DFT results

Experiment gives Na3SbSe4 (I-43m) a volume of 26.38 Å³/atom (diffraction). We ran r2SCAN+rVV10 on cubic Na<sub>3</sub>SbSe<sub>4</sub> and found that its average volume per atom is 25.6 A^3/atom.
We ran r2SCAN+rVV10 on Br<sub>3</sub>CsCu<sub>2</sub> [Cmcm, no. 63] and found that its total magnetic moment per atom is 0.00 Bohr magnetons per atom.